WReS3Te (P3m1) / SCAN / density of states within about 0.2 eV of the Fermi energy 0.351 states/eV per atom
Eu3GaO (No. 221), +3% [111] uniaxial strain / GGA-PBE (remark: doubtful) / density of states within about 0.2 eV of the Fermi energy 1.978 states/eV per atom / degree of spin polarisation around EF 55.77 %
CoPd3 (No. 123), P = 16 GPa / r²SCAN / density of states within about 0.2 eV of the Fermi energy 0.794 states/eV per atom / average vF 4.626 10⁵ m/s / degree of spin polarisation around EF -60.80 % / maximum site-projected spin moment 2.144 μ_B [experimental value: CoPd3 (alloy, Fm-3m) at ambient pressure: ordered moment = 2 μB (for Co, neutron diffuse scattering)]
Co2NiCu (No. 44) / GGA-PBEsol / density of states within about 0.2 eV of the Fermi energy 1.093 states/eV per atom / average vF 2.565 10⁵ m/s / degree of spin polarisation around EF -71.29 % / maximum site-projected spin moment 1.627 μ_B
cupric chloride (No. 225) / PBE+D3(BJ) / density of states within about 0.2 eV of the Fermi energy 1.562 states/eV per atom / average vF 1.708 10⁵ m/s / relative energy E_rel (reference: P4/mmm structure) 192.5 meV per atom
LuTiSi (P4/nmm) / GGA-PBEsol / density of states within about 0.2 eV of the Fermi energy 0.888 states/eV per atom
CuPt-ordered Ga2AsSb (R3m), -1.5% biaxial strain in the (0001) plane / r2SCAN+D3(BJ) / density of states within about 0.2 eV of the Fermi energy 0.009 states/eV per atom
Mn3Ge (No. 223), +2% [001] uniaxial strain / GGA-PBEsol / density of states within about 0.2 eV of the Fermi energy 1.430 states/eV per atom / degree of spin polarisation around EF 41.17 % / maximum site-projected spin moment 0.968 μ_B / elastic strain energy 3.263 meV per atom / uniaxial stress (+ tensile, − compressive) 4.527 GPa [experimental value: unstrained Mn3Ge (hexagonal, P63/mmc): ordered moment = 2 μB (for Mn, neutron diffraction)]
Li2AuBi (No. 216) / WC / density of states within about 0.2 eV of the Fermi energy 0.124 states/eV per atom
NbN (Fm-3m), on the lattice of ZrN / vdW-DF-cx / density of states within about 0.2 eV of the Fermi energy 0.584 states/eV per atom
niobium(IV) selenide, nanosheet / GFN1-xTB (tight binding) / density of states within about 0.2 eV of the Fermi energy 1.238 states/eV per atom
TaTiIr2 (P4/mmm) / GGA-PBE / density of states within about 0.2 eV of the Fermi energy 0.637 states/eV per atom
Pb2RuTiO6 (No. 87) / GGA-PBEsol / density of states within about 0.2 eV of the Fermi energy 0.314 states/eV per atom / degree of spin polarisation around EF -52.43 % / maximum site-projected spin moment 1.311 μ_B
cobalt monoaluminide (No. 156) / GGA-PBE / density of states within about 0.2 eV of the Fermi energy 0.886 states/eV per atom / average vF 2.449 10⁵ m/s / degree of spin polarisation around EF -48.16 % / maximum site-projected spin moment 1.380 μ_B
ordered Nb0.25Ta0.75 (No. 65) / GGA-PBEsol / density of states within about 0.2 eV of the Fermi energy 1.422 states/eV per atom / average vF 4.549 10⁵ m/s
hcp tantalum metal (No. 194) / r²SCAN / density of states within about 0.2 eV of the Fermi energy 1.228 states/eV per atom / average vF 4.877 10⁵ m/s / structural energy difference ΔE relative to the bcc phase 296.9 meV per atom
Ni2CuZn3 (No. 123) / GGA-PBEsol / density of states within about 0.2 eV of the Fermi energy 0.353 states/eV per atom
Nb2TaCN2 (No. 107) / GGA-PBEsol / density of states within about 0.2 eV of the Fermi energy 0.427 states/eV per atom
InAs2AlN4 (P3m1) / r²SCAN / density of states within about 0.2 eV of the Fermi energy 0.101 states/eV per atom
SbVAs2Cl2 (P-6m2), on the lattice of SbVAs2Br2 / LAK / density of states within about 0.2 eV of the Fermi energy 0.298 states/eV per atom / degree of spin polarisation around EF 49.21 % / maximum site-projected spin moment 0.877 μ_B
YPt2CdP (No. 129) / r²SCAN / density of states within about 0.2 eV of the Fermi energy 0.451 states/eV per atom
L11 PtCu, +2% [0001] uniaxial strain / GGA-PBE / density of states within about 0.2 eV of the Fermi energy 0.430 states/eV per atom / average vF 7.558 10⁵ m/s / elastic strain energy 4.533 meV per atom / uniaxial stress (+ tensile, − compressive) 4.969 GPa
IrCoSi4 (No. 123) / GGA-PBE / density of states within about 0.2 eV of the Fermi energy 0.347 states/eV per atom
V6GaSi (No. 200), (001) biaxial strain, ε = -3% / GGA-PBE / density of states within about 0.2 eV of the Fermi energy 1.293 states/eV per atom